MACE-MPA-0 (machine-learned potential) predicts that PbZnOTe [P63mc] has an enthalpy of formation of -0.87 eV per atom.
GGA-PBEsol predicts that Ag2InAlS2TeSe [P1] has a CBM effective mass of 0.11 m_0.
rMS-RPBEl gives BaMn2PBi [I4mm, tetragonal] (remark: not the ground state) a calculated E_gap of 0.00 eV.
GGA-PBEsol gives TeSe3O [P1] (+1.5% uniaxial strain along [010]) a longest O–neighbour distance in the first coordination sphere of 2.148 angstrom and a strain averaged over the two transverse directions of -0.251 %.
rigid-ion Morse (force field) predicts that NiAs-type BaO [P63/mmc] (-2.4% biaxial strain in the (11-20) plane) has a volume per atom of 20.4 Å³ per atom.
MS0 gives BaV3O8 [C2/m, monoclinic] a net magnetization of 0.08 μ_B/atom.
DFT-LDA predicts that InB5P3Sb3 [P3m1] (remark: doubtful: it includes the strain energy of another functional's geometry) has an enthalpy of formation of 0.09 eV per atom.
GGA-PBEsol gives MnCo3 [P63/mmc, hexagonal] (remark: doubtful) a net magnetization of 0.02 μ_B/atom. Experimentally, Co0.75Mn0.25 (alloy, Fm-3m) has a saturation moment per atom of 0.5 μB (magnetisation).
GGA-PBEsol gives Mo2Ru3Co3 [Amm2, orthorhombic] a mean density of states in a window of roughly ±0.2 eV centred on EF of 0.863 states/eV per atom.
GGA-PBEsol predicts that Si3GeC4 [Amm2, orthorhombic] (at 6 GPa) has a volume per atom of 10.9 Å³ per atom.
HSE12s gives FeCoPd4Pt10 [C2/m] a calculated E_gap of 0.00 eV.
GGA-PBEsol gives Mn2Fe2PtNi3 [I4mm] a B0 of 206 GPa.
GGA-PBEsol predicts that MgHf2C [R3m, rhombohedral] has a mean density of states in a window of roughly ±0.2 eV centred on EF of 0.616 states/eV per atom, a mean Fermi speed of 3.324 10⁵ m/s, a shear modulus (VRH average) of 33.42 GPa, a Young's modulus E in the Hill approximation of 90.39 GPa, a second-order elastic constant C11 of 225.1 GPa and a second-order elastic constant C12 of 81.92 GPa.
r²SCAN gives Ta7Ni [Im-3m, cubic] (+2.25% biaxial strain in the (110) plane, other dimensions held) a mean density of states in a window of roughly ±0.2 eV centred on EF of 1.074 states/eV per atom and an average of the two in-plane principal stresses (tension taken as positive) of 8.794 GPa.
GGA-PBEsol gives titanite-type CaSi2O5 [C2/c, monoclinic] a volume per atom of 10.1 Å³ per atom. In the lab, it shows a volume of 10.00 Å³/atom (diffraction).
PET-OMAD-S (machine-learned potential) predicts that BaInCuS3 [Cmcm, orthorhombic] has a volume per atom of 21.4 Å³ per atom.
r²SCAN gives Sc4Sb3Se [Cmmm, orthorhombic] (+1% biaxial strain in the (001) plane) a longest Se–neighbour distance in the first coordination sphere of 2.888 angstrom and a strain perpendicular to the (001) plane of -0.680 %.
PBEsol+DMFT predicts that VS [F-43m] has a long-time d-shell moment in the paramagnet (maximum over sites) of 2.433 μ_B and a largest equal-time local magnetic moment of any d shell of 2.778 μ_B.
PBE0-1/3 gives MgTe [R3m, rhombohedral] a volume per atom of 33.5 Å³ per atom. As measured, MgTe (P63mc) has a volume of 32.42 Å³/atom (diffraction).
MS1 predicts that InB6N4As3 [Imm2, orthorhombic] has a mean density of states in a window of roughly ±0.4 eV centred on EF of 0.049 states/eV per atom.
r²SCAN gives Y3Pd2In3 [P-62m, hexagonal] (-2.4% biaxial strain in the (0001) plane, other dimensions held) a nearest-neighbor distance averaged over all atoms of 2.919 angstrom, a minimum first-shell distance around Y of 2.902 angstrom and a longest Y–neighbour distance in the first coordination sphere of 2.902 angstrom.
MACE-MPA-0 (machine-learned potential) predicts that PtNi2Si4 [R-3m, rhombohedral] has a volume per atom of 13.9 Å³ per atom.
PET-MAD-S 1.6 (machine-learned potential) predicts that Ba2SeH2 [I4/mmm, tetragonal] has a second-order elastic constant C44 of 14.91 GPa, a VRH Poisson's ratio of 0.255, a longitudinal sound velocity vl (polycrystalline) of 3.563 km/s, an aggregate shear-wave velocity VS of 2.044 km/s and an elastic Debye temperature θD of 233.9 K.
PBEsol+D3(BJ) gives GaB2P3 [Imm2] a harmonic average of the effective mass of holes over crystal directions of 0.275 m_0.